Calculated properties

When O3 W1 (P6_3cm) is calculated with HSE06 hybrid DFT, the high-frequency dielectric constant is 4.38, the RI is 2.09, the Δn is 0.048, the R (below Eg) is 0.125 and the electronic polarizability αe is 7.64 Å³ per formula unit. Experimentally, O3 W1 (P21/c) has an electronic permittivity of 5 (300 K), a refractive index of 2.3 and a size of the birefringence of 0.42 (single crystal, 298 K, maximum birefringence, modified Chaulnes method).

We ran HSE06 hybrid DFT on S3 Tl2 Zr1 (P2_1/m) and found that its high-frequency dielectric constant is 8.05, its RI is 2.84, its Δn is 0.065, its R (below Eg) is 0.229 and its electronic polarizability αe is 25.4 Å³ per formula unit.

We ran HSE06 hybrid DFT on S1 Zn1 (P6_3mc) and found that its high-frequency dielectric constant is 5.14, its RI is 2.27, its Δn is 0.002, its R (below Eg) is 0.150 and its electronic polarizability αe is 5.42 Å³ per formula unit. Experimentally, S1 Zn1 (F-43m) has a refractive index of 2.34 (at 671 nm). Experimentally, S1 Zn1 (wurtzite, P63mc) has a size of the birefringence of 0.004 (single crystal, at 1400 nm). Experimentally, S1 Zn1 (zincblende, F-43m) has an electronic permittivity of 5.14.

When F1 K5 La4 O16 Si4 (I-4) is calculated with HSE06 hybrid DFT, the high-frequency dielectric constant is 2.98, the RI is 1.73, the Δn is 0.003, the R (below Eg) is 0.071 and the electronic polarizability αe is 41.2 Å³ per formula unit.

When Al2 Ge2 O7 (C2/m) is calculated with HSE06 hybrid DFT, the high-frequency dielectric constant is 3.09, the RI is 1.76, the Δn is 0.045, the R (below Eg) is 0.075 and the electronic polarizability αe is 11.5 Å³ per formula unit.

When K1 Li3 O4 Pb1 (P-1) is calculated with r2SCAN meta-GGA, the high-frequency dielectric constant is 3.58, the phonon contribution to the static permittivity is 6.13, the RI is 1.89, the Δn is 0.080, the R (below Eg) is 0.095 and the electronic polarizability αe is 12.2 Å³ per formula unit.

When Cd1 O1 (P6_3/mmc) is calculated with HSE06 hybrid DFT, the high-frequency dielectric constant is 4.62, the RI is 2.15, the Δn is 0.044, the R (below Eg) is 0.133 and the electronic polarizability αe is 4.00 Å³ per formula unit. When Cd1 O1 (Fm-3m) is measured, the electronic permittivity is 5.9 and the refractive index is 2.49 (at 670.8 nm, 298 K).

We ran r2SCAN meta-GGA on B6 Ga4 O15 (R3) and found that its high-frequency dielectric constant is 2.78, its phonon contribution to the static permittivity is 3.47, its RI is 1.67, its Δn is 0.062, its R (below Eg) is 0.062 and its electronic polarizability αe is 23.7 Å³ per formula unit.

When Na3 S3 Sb1 (P2_13) is calculated with HSE06 hybrid DFT, the high-frequency dielectric constant is 4.47, the RI is 2.11, the Δn is 0.000, the R (below Eg) is 0.128 and the electronic polarizability αe is 20.8 Å³ per formula unit.

When olivine-type NaTmGeO4 is calculated with HSE06 hybrid DFT, the high-frequency dielectric constant is 2.95, the RI is 1.72, the Δn is 0.034, the R (below Eg) is 0.070 and the electronic polarizability αe is 8.80 Å³ per formula unit.

We ran r2SCAN meta-GGA on Al1 Bi1 Ca2 O6 (P2_1/c) and found that its high-frequency dielectric constant is 4.38, its phonon contribution to the static permittivity is 12.3, its RI is 2.09, its Δn is 0.019, its R (below Eg) is 0.125 and its electronic polarizability αe is 14.8 Å³ per formula unit.

We ran r2SCAN meta-GGA on Ca2 Cu1 Mg2 P3 (P6_3/mmc) and found that its high-frequency dielectric constant is 8.52, its phonon contribution to the static permittivity is 6.74, its RI is 2.92, its Δn is 0.131, its R (below Eg) is 0.240 and its electronic polarizability αe is 27.6 Å³ per formula unit.

We ran r2SCAN meta-GGA on N3 P1 Zr1 (C2/c) and found that its high-frequency dielectric constant is 6.62, its phonon contribution to the static permittivity is 13.9, its RI is 2.57, its Δn is 0.189, its R (below Eg) is 0.194 and its electronic polarizability αe is 8.59 Å³ per formula unit.

When As1 Au1 F7 (Imma) is calculated with HSE06 hybrid DFT, the high-frequency dielectric constant is 2.26, the RI is 1.50, the Δn is 0.217, the R (below Eg) is 0.040 and the electronic polarizability αe is 10.1 Å³ per formula unit.

We ran HSE06 hybrid DFT on As1 F1 Mn1 Sr1 (P4/nmm) and found that its high-frequency dielectric constant is 6.14, its RI is 2.48, its Δn is 0.582, its R (below Eg) is 0.181 and its electronic polarizability αe is 11.7 Å³ per formula unit.

We ran HSE06 hybrid DFT on Ba1 H3 Na1 Pd1 (P6_3/mmc) and found that its high-frequency dielectric constant is 5.16, its RI is 2.27, its Δn is 0.172, its R (below Eg) is 0.151 and its electronic polarizability αe is 13.4 Å³ per formula unit.

When Cu2 Se1 Si1 Te2 (Cmc2_1) is calculated with r2SCAN meta-GGA, the high-frequency dielectric constant is 12.6, the phonon contribution to the static permittivity is 1.84, the RI is 3.55, the Δn is 0.377, the R (below Eg) is 0.314 and the electronic polarizability αe is 27.5 Å³ per formula unit.

When Ag1 La2 O6 Pt1 (C2/m) is calculated with HSE06 hybrid DFT, the high-frequency dielectric constant is 6.92, the RI is 2.63, the Δn is 0.584, the R (below Eg) is 0.202 and the electronic polarizability αe is 21.9 Å³ per formula unit.

When K1 Lu1 S2 (R-3m) is calculated with HSE06 hybrid DFT, the high-frequency dielectric constant is 4.36, the RI is 2.09, the Δn is 0.226, the R (below Eg) is 0.124 and the electronic polarizability αe is 12.5 Å³ per formula unit.

We ran r2SCAN and r2SCAN+rVV10 on C1 O5 Sb2 (Cm) and found that its high-frequency dielectric constant is 4.12, its phonon contribution to the static permittivity is 8.69, its RI is 2.03, its Δn is 0.167, its R (below Eg) is 0.116 and its electronic polarizability αe is 13.7 Å³ per formula unit.

We ran HSE06 hybrid DFT on Al3 As2 Cu1 Se2 (P-4m2) and found that its high-frequency dielectric constant is 7.19, its RI is 2.68, its Δn is 0.008, its R (below Eg) is 0.209 and its electronic polarizability αe is 28.6 Å³ per formula unit.

We ran r2SCAN meta-GGA on Ba1 Ca1 O6 Sr1 W1 (Cm) (remark: has imaginary modes) and found that its high-frequency dielectric constant is 4.08, its RI is 2.02, its Δn is 0.005, its R (below Eg) is 0.114, its electronic polarizability αe is 17.4 Å³ per formula unit and its frequency of the highest polar LO mode is 825 1/cm.

We ran HSE06 hybrid DFT on B1 Cu1 F5 (C2/c) and found that its high-frequency dielectric constant is 1.96, its RI is 1.40, its Δn is 0.070, its R (below Eg) is 0.028 and its electronic polarizability αe is 4.95 Å³ per formula unit.

We ran HSE06 hybrid DFT on Cu1 Mg2 O8 P2 (P-1) and found that its high-frequency dielectric constant is 2.75, its RI is 1.66, its Δn is 0.110, its R (below Eg) is 0.061 and its electronic polarizability αe is 12.6 Å³ per formula unit.

When Cs2 P2 Si1 (Ibam) is calculated with HSE06 hybrid DFT, the high-frequency dielectric constant is 5.05, the RI is 2.25, the Δn is 0.410, the R (below Eg) is 0.148 and the electronic polarizability αe is 22.2 Å³ per formula unit.

We ran HSE06 hybrid DFT on Gd5 La3 O12 (I2_12_12_1) and found that its high-frequency dielectric constant is 3.74, its RI is 1.93, its Δn is 0.004, its R (below Eg) is 0.101 and its electronic polarizability αe is 38.1 Å³ per formula unit.

When Rh2O3(II)-type Fe2O3 (Pbcn) is calculated with PBEsol+U, the high-frequency dielectric constant is 9.54, the phonon contribution to the static permittivity is 22.2, the RI is 3.09, the Δn is 0.237, the R (below Eg) is 0.261 and the electronic polarizability αe is 8.64 Å³ per formula unit. As measured, Fe2O3 (hematite, R-3c) has a refractive index of 3.22 (at 589 nm) and a size of the birefringence of 0.28 (at 589 nm, uniaxial negative). As measured, Fe2O3 (α, R-3c) has an electronic permittivity of 6.7 (along c, 298 K, infrared-active phonon modes).

We ran HSE06 hybrid DFT on BaLuFe4O7 (P21) and found that its high-frequency dielectric constant is 4.45, its RI is 2.11, its Δn is 0.053, its R (below Eg) is 0.127 and its electronic polarizability αe is 22.7 Å³ per formula unit.

We ran r2SCAN meta-GGA on Bi1 O6 Pt1 Sb1 (P-31c) and found that its high-frequency dielectric constant is 5.95, its phonon contribution to the static permittivity is 14.8, its RI is 2.44, its Δn is 0.133, its R (below Eg) is 0.175 and its electronic polarizability αe is 17.9 Å³ per formula unit.

When Ga2 In1 N3 (Cmc2_1) is calculated with r2SCAN meta-GGA, the high-frequency dielectric constant is 6.14, the phonon contribution to the static permittivity is 4.97, the RI is 2.48, the Δn is 0.030, the R (below Eg) is 0.180 and the electronic polarizability αe is 11.4 Å³ per formula unit. Experimentally, Ga2 In1 N3 (alloy, P63mc) has an electronic permittivity of 5.48 (film, NIR-UV spectroscopic ellipsometry).

We ran r2SCAN meta-GGA on tetragonal double perovskite Sr2GaSbO6 and found that its high-frequency dielectric constant is 3.99, its phonon contribution to the static permittivity is 13.5, its RI is 2.00, its Δn is 0.007, its R (below Eg) is 0.111 and its electronic polarizability αe is 14.5 Å³ per formula unit.

We ran HSE06 hybrid DFT on Ba3 Ca1 F8 (I4/mmm) and found that its high-frequency dielectric constant is 2.20, its RI is 1.48, its Δn is 0.001, its R (below Eg) is 0.038 and its electronic polarizability αe is 14.8 Å³ per formula unit.